Calculated properties

With r2SCAN+rVV10, we obtain for wurtzite gallium antimonide a formation energy of -0.2 eV/atom. Experimentally, GaSb (F-43m) has a formation enthalpy of -41.9 kJ/mol. With r2SCAN+rVV10, we obtain for Cu5Sc3Se7 in P3 (temperature: 300) a lattice thermal conductivity along c at 300 K by the Boltzmann equation in r2SCAN of 0.94 W/(m K). With Meep, on r2SCAN, we obtain for Zr2AlN in P63/mmc a wire-grid extinction ratio at 365 nm of 25.0 dB and a wire-grid transmittance at 365 nm of 66 %. With r2SCAN+rVV10, we obtain for a (110) slab of BaSn7S8 in Cm a surface energy of 0.5 J/m2.